Computed values

DFT (PBE) predicts that B2 AlRu in Pm-3m (on the lattice of TiRu) has a theoretical E_gap of 0.00 eV. Experiment gives unstrained AlRu (Pm-3m) a band gap of 0 eV (metallic, no gap).
DFT (LDA) predicts that GeBi3SbSe7 in P3m1 has a theoretical E_gap of 0.22 eV.